Calculated properties

When a rhodium-on-cobalt substitution in NbCoB<sub>2</sub> in Pnma (substitution level 1/8) is calculated with r2SCAN+rVV10, the ΔE<sub>sub</sub> is 0.5 eV.

When a neutral Cd interstitial in Mg3Cd3STe5 in P3m1 (48-atom cell, from the pure elements) is calculated with LDA (remark: doubtful: it includes the strain energy of another functional's geometry), the E<sub>form</sub> is 1.2 eV.

When LiYbPb (P-6m2) is measured, the volume is 25.42 Å³/atom (293 K, diffraction). We ran MACE-MPA-0 (machine-learned potential) on LiYbPb in P-6m2 and found that its average volume per atom is 26 A^3/atom.

We ran HSE06 on CuAgCdI<sub>4</sub> in C2 and found that its electron band mass is 0.28 m_e.